We ran PET-OMAD-S+D3(BJ) (machine-learned potential) on Al5PSb4 (space group R3m) (at 3 GPa) and found that its mean phonon thermal conductivity κ_ph at a temperature of 300 K is 13.29 W/(m K), its in-plane (⊥ c) lattice thermal conductivity at 300 K is 15.16 W/(m K) and its average lattice thermal conductivity of the isotopically pure crystal at 300 K is 13.43 W/(m K). When MgZnO2 (space group P4/mmm) (3 + 3 superlattice) is calculated with r²SCAN, the mean phonon thermal conductivity κ_ph at a temperature of 300 K is 12.96 W/(m K), the in-plane (⊥ c) lattice thermal conductivity at 300 K is 14.51 W/(m K), the κ_L along the c axis at 300 K is 9.852 W/(m K) and the average lattice thermal conductivity of the isotopically pure crystal at 300 K is 13.18 W/(m K). When AlB5N6 (space group P3m1) (P = 10 GPa) is calculated with PET-OMat-S (machine-learned potential), the mean phonon thermal conductivity κ_ph at a temperature of 300 K is 224.7 W/(m K), the in-plane (⊥ c) lattice thermal conductivity at 300 K is 288.1 W/(m K), the κ_L along the c axis at 300 K is 97.77 W/(m K) and the average lattice thermal conductivity of the isotopically pure crystal at 300 K is 282.6 W/(m K). When normal spinel Mg2O4Sn (space group Fd-3m) is calculated with r²SCAN, the mean phonon thermal conductivity κ_ph at a temperature of 300 K is 28.75 W/(m K) and the average lattice thermal conductivity of the isotopically pure crystal at 300 K is 30.09 W/(m K). When Ca5Mg3Si4 (space group P-43m) is calculated with PET-OMAD-S (machine-learned potential), the mean phonon thermal conductivity κ_ph at a temperature of 300 K is 3.046 W/(m K) and the average lattice thermal conductivity of the isotopically pure crystal at 300 K is 3.074 W/(m K). Experimentally, AlCuO2 (delafossite, R-3m) has a thermal conductivity of 3.5 W/(m K) (298 K, bulk material) and a thermal conductivity of 3.5 W/(m K) (298 K). We ran r²SCAN on 2H-AlCuO2 (space group P63/mmc) and found that its mean phonon thermal conductivity κ_ph at a temperature of 300 K is 64.69 W/(m K), its in-plane (⊥ c) lattice thermal conductivity at 300 K is 57.04 W/(m K), its κ_L along the c axis at 300 K is 79.99 W/(m K) and its average lattice thermal conductivity of the isotopically pure crystal at 300 K is 65.67 W/(m K). We ran PET-OMat-S (machine-learned potential) on MgS (space group F-43m) and found that its mean phonon thermal conductivity κ_ph at a temperature of 300 K is 35.91 W/(m K) and its average lattice thermal conductivity of the isotopically pure crystal at 300 K is 37.73 W/(m K). When Cd3Se4Zn (space group P-43m) is calculated with PET-OMAD-S+D3(BJ) (machine-learned potential), the mean phonon thermal conductivity κ_ph at a temperature of 300 K is 4.923 W/(m K) and the average lattice thermal conductivity of the isotopically pure crystal at 300 K is 5.035 W/(m K). We ran PET-OMAD-S (machine-learned potential) on Cd4S3Se (space group R3m) and found that its mean phonon thermal conductivity κ_ph at a temperature of 300 K is 7.751 W/(m K), its in-plane (⊥ c) lattice thermal conductivity at 300 K is 8.588 W/(m K), its κ_L along the c axis at 300 K is 6.077 W/(m K) and its average lattice thermal conductivity of the isotopically pure crystal at 300 K is 7.989 W/(m K). We ran r²SCAN on Al2InN5Sc2 (space group R-3m) (remark: doubtful: the k-mesh, or the interpolation on it, may be too coarse) and found that its mean phonon thermal conductivity κ_ph at a temperature of 300 K is 10.24 W/(m K), its κ_L along the c axis at 300 K is 6.188 W/(m K) and its average lattice thermal conductivity of the isotopically pure crystal at 300 K is 10.24 W/(m K). When AlGaP2 (space group P-4m2) is calculated with PET-OMAD-S (machine-learned potential), the mean phonon thermal conductivity κ_ph at a temperature of 300 K is 43.06 W/(m K), the in-plane (⊥ c) lattice thermal conductivity at 300 K is 45.98 W/(m K), the κ_L along the c axis at 300 K is 37.22 W/(m K) and the average lattice thermal conductivity of the isotopically pure crystal at 300 K is 44.01 W/(m K). Experiment gives GeTe (rhombohedral, R3m) a thermal conductivity of 8 W/(m K) (300 K, total, p-type with high carrier concentration) and a thermal conductivity of 3.37 W/(m K) (polycrystal, 7.8e+20 carriers per cm³, 298 K, lattice part). When alpha-GeTe (space group R3m) (+0.5% biaxial strain in the (0001) plane) is calculated with r²SCAN (remark: doubtful: two programs disagree under PBEsol), the mean phonon thermal conductivity κ_ph at a temperature of 300 K is 3.179 W/(m K), the in-plane (⊥ c) lattice thermal conductivity at 300 K is 3.900 W/(m K) and the average lattice thermal conductivity of the isotopically pure crystal at 300 K is 3.268 W/(m K). Experiment gives S2Zr (P-3m1) a thermal conductivity of 2.22 W/(m K). When 1T-S2Zr (space group P-3m1) is calculated with r2SCAN+D3(BJ), the mean phonon thermal conductivity κ_ph at a temperature of 300 K is 13.40 W/(m K), the in-plane (⊥ c) lattice thermal conductivity at 300 K is 18.18 W/(m K), the κ_L along the c axis at 300 K is 3.852 W/(m K) and the average lattice thermal conductivity of the isotopically pure crystal at 300 K is 13.63 W/(m K). We ran PET-OMat-S (machine-learned potential) on Sc2Se3 (space group Immm) and found that its mean phonon thermal conductivity κ_ph at a temperature of 300 K is 5.362 W/(m K) and its average lattice thermal conductivity of the isotopically pure crystal at 300 K is 5.438 W/(m K). Experiment gives unstrained KS2Sb (C2/c) a thermal conductivity of 1.58 W/(m K) (300 K). When KS2Sb (space group C2/c) (uniaxially strained by -1.5% along [010]) is calculated with PET-MAD-S 1.6+D3(BJ) (machine-learned potential), the mean phonon thermal conductivity κ_ph at a temperature of 300 K is 1.621 W/(m K) and the average lattice thermal conductivity of the isotopically pure crystal at 300 K is 1.626 W/(m K). When MgSe4Zn3 (space group P-43m) is calculated with r²SCAN, the mean phonon thermal conductivity κ_ph at a temperature of 300 K is 13.45 W/(m K) and the average lattice thermal conductivity of the isotopically pure crystal at 300 K is 14.21 W/(m K).